PBE predicts that MnPd intermetallic (space group Pm3̄m, No. 221) (remark: in its own antiferromagnetic order) has a net spin moment of 0.00 μ_B/atom.
B3LYP predicts that LuN (space group Fm-3m) (on the r2SCAN structure) has a calculated E_gap of 1.31 eV. Experiment gives it a band gap of 1.6 eV (rock-salt).
B3LYP gives Al2W3O12 (space group Pbcn) a lattice parameter along the a axis of 12.827 Å, a lattice parameter b of 9.153 Å and a c of 9.228 Å.
PBEsol predicts that CsGdZnTe₃ (cesium gadolinium zinc telluride) (space group Cmcm, No. 63) has a lattice parameter along the a axis of 4.369 Å and a c of 11.587 Å. In experiments on it, a = 4.416, b = 16.715, c = 11.699 Å (153 K, diffraction, on the paper's own axes).
revTPSS gives dreyerite (BiVO₄) a lattice parameter along the a axis of 7.348 Å and a c of 6.435 Å. Experimentally, BiVO4 (I41/amd) has a = 7.303 Å (dreyerite, zircon type, single crystal, X-ray diffraction).
BEEF-vdW predicts that α-KYbW₂O₈ has a net spin moment of 0.08 μ_B/atom.
PBEsol predicts that sillenite Bi₁₂TiO₂₀ has a volume of 15.8 Å³/atom. Experiment gives Bi12TiO20 (I23) a volume of 16.09 Å³/atom (293 K, diffraction).
rev-vdW-DF2 predicts that lacunar spinel GaNb₄S₈ has a formation enthalpy of -1.11 eV per atom.